{"formula": "SrCa₂O₃", "sg": "Immm", "xc": "hybrid DFT (HSE06)", "calculated smallest valence-to-conduction band gap at the same k-point [eV]": 4.171}
{"formula": "MgHg3ZnTe5", "sg": "R3m", "case": "at 4.5 GPa", "xc": "PET-OMat-S (machine-learned potential)", "average volume per atom [A^3/atom]": 31.6}
{"formula": "Y₂Ag₂ZnHgGa₄", "sg": "C222", "xc": "hybrid DFT (HSE06)", "density of electronic states g(E) within roughly 0.2 eV on either side of the Fermi level [states/eV per atom]": 0.290}
{"formula": "3R-niobium(IV) selenide", "case": "uniaxial [112̄0] strain of -1%", "xc": "r2SCAN+D3(BJ)", "average lateral strain [%]": 0.229}
{"formula": "Pb₄SnS₃Se₂", "sg": "I4mm", "xc": "DFT (LDA)", "ΔE_f [eV per atom]": -0.55}
{"formula": "YCo₂Si₂", "sg": "I4/mmm", "xc": "optB88-vdW", "remark": "doubtful: it includes the strain energy of another functional's geometry", "ΔE_f [eV per atom]": -0.80}
{"formula": "orthorhombic zinc silicon nitride", "sg": "Pna2₁", "case": "(001)-plane biaxial strain: -0.5%", "xc": "DFT (r2SCAN)", "low-frequency dielectric constant": 9.2}
{"formula": "Mg2Sb3As", "sg": "C2", "xc": "DFT-PBEsol", "softest optical mode frequency at q = 0 (negative if unstable) [cm-1]": 52.63}
{"formula": "10H-carborundum", "sg": "P3m1", "case": "under 4 GPa", "xc": "DFT (r2SCAN)", "ΔV/V_0 [%]": -1.685}
{"formula": "BeZn₃Te₄", "sg": "P4̄3m", "case": "(001)-plane biaxial strain: -1.5%", "xc": "DFT-PBEsol", "remark": "without LO-TO splitting", "highest optical phonon frequency at Γ [cm-1]": 442}
{"formula": "SrCu₄Ag", "sg": "F4̄3m", "xc": "DFT-PBEsol", "Drude plasma energy ħω_p averaged over directions [eV]": 4.426, "mean ρ_0 × λ over crystal directions [10⁻¹⁶ Ω m²]": 14.49, "Hill-averaged Poisson ratio": 0.363, "v_L (polycrystal) [km/s]": 4.024, "S-wave velocity of the polycrystalline material [km/s]": 1.864, "Debye temperature Θ_D from the average sound velocity [K]": 250.5}
{"formula": "LaPdGa₂Si", "sg": "Imm2", "xc": "hybrid DFT (HSE06)", "average volume per atom [A^3/atom]": 19.0}
{"formula": "ScBSe₃", "sg": "R3̄c", "xc": "DFT-PBEsol", "softest optical mode frequency at q = 0 (negative if unstable) [cm-1]": 38.61, "⟨ε_∞⟩": 9.584, "average lattice thermal conductivity at room temperature [W/m·K]": 2.474, "lattice thermal conductivity perpendicular to the c axis at room temperature [W/m·K]": 2.356, "phonon thermal conductivity along the c-axis at room temperature [W/m·K]": 2.711, "mean phonon thermal conductivity κ_ph at room temperature, excluding phonon-isotope scattering [W/m·K]": 2.512}
{"formula": "Zr₄Pt₄PbGeSn₂", "sg": "Cm", "xc": "optB86b-vdW", "remark": "doubtful: it includes the strain energy of another functional's geometry", "ΔE_f [eV per atom]": -0.94}
{"formula": "CoPt7Ge2", "sg": "Cm", "xc": "SevenNet-0 (machine-learned potential)", "softest optical mode frequency at q = 0 (negative if unstable) [cm-1]": 21.04}
{"formula": "InAlSe2Te", "sg": "Cm", "case": "-1.6% biaxial strain in the (001) plane", "xc": "r2SCAN+D3(BJ)", "remark": "without LO-TO splitting", "highest optical phonon frequency at Γ [cm-1]": 333}
{"formula": "YAgSn₂S₄", "sg": "P2/m", "case": "uniaxial [001] strain of -2%", "xc": "PET-OMat-S (machine-learned potential)", "average volume per atom [A^3/atom]": 23.3}
{"formula": "Pb6S5Se", "sg": "P-3m1", "xc": "DFT-PBEsol", "softest optical mode frequency at q = 0 (negative if unstable) [cm-1]": 29.04}
{"formula": "RbBiOTe", "sg": "R3m", "xc": "DD-RSH-CAM", "calculated energy band gap [eV]": 1.81}
{"formula": "RbKLiBi", "sg": "P2₁/m", "xc": "DFT (r2SCAN)", "ΔE_f [eV per atom]": -0.55}
{"formula": "GaAl₃N₂As₂", "sg": "Cm", "xc": "DFT-PBEsol", "average volume per atom [A^3/atom]": 15.6}
{"formula": "CsAgBr2", "sg": "P4/mmm", "xc": "DFT (r2SCAN)", "average volume per atom [A^3/atom]": 37.4, "observed": "CsAgBr2 (Cmcm): volume = 33.86 Å³/atom (diffraction)"}
{"formula": "InAl4Sb5", "sg": "Cm", "case": "on the lattice of GaAl4Sb5", "xc": "DFT-PBEsol", "remark": "doubtful", "low-frequency dielectric constant": 13.7}
{"formula": "Sc3HfCu2", "sg": "P4/mmm", "xc": "DFT-PBEsol", "basal-plane ρλ [10⁻¹⁶ Ω m²]": 10.69, "c-axis resistivity–mean free path product [10⁻¹⁶ Ω m²]": 20.11, "Hill-averaged Poisson ratio": 0.284, "v_L (polycrystal) [km/s]": 4.783, "S-wave velocity of the polycrystalline material [km/s]": 2.626, "Debye temperature Θ_D from the average sound velocity [K]": 330.2}
{"formula": "VWGe", "sg": "P6̄2m", "xc": "PET-OMAD-S (machine-learned potential)", "average volume per atom [A^3/atom]": 14.5}
{"formula": "Li₂CdGeBr₆", "sg": "R3", "xc": "DFT-PBEsol", "average volume per atom [A^3/atom]": 25.3}
{"formula": "Na₄AuCl₃", "sg": "Pm3̄m", "xc": "PET-MAD-S 1.6 (machine-learned potential)", "ΔE_f [eV per atom]": -1.56}
{"formula": "NiAuPb₂", "sg": "P3̄m1", "case": "(101̄0)-plane biaxial strain: -1.2%", "xc": "PET-MAD-S 1.6 (machine-learned potential)", "average volume per atom [A^3/atom]": 21.6}
{"formula": "zirconium monosulfide", "sg": "P4/nmm", "case": "(110)-plane biaxial strain: -1.6%", "xc": "DFT-PBEsol", "remark": "doubtful", "mean Fermi velocity ⟨v_F⟩ [10⁵ m/s]": 5.279}
{"formula": "MgGaAlSeS₂Te", "sg": "P1", "case": "(001)-plane biaxial strain: +1.6%", "xc": "PET-OMat-S+D3(BJ) (machine-learned potential)", "strain-induced change in total energy [meV per atom]": 1.362, "mean in-plane normal stress in the tension-positive convention [GPa]": 0.539}
{"formula": "BaSrZn", "sg": "F4̄3m", "xc": "PET-MAD-S 1.6 (machine-learned potential)", "ΔE_f [eV per atom]": -0.02}
{"formula": "AgBSe₂", "sg": "Cc", "xc": "r2SCAN+D3(BJ)", "calculated energy band gap [eV]": 1.35}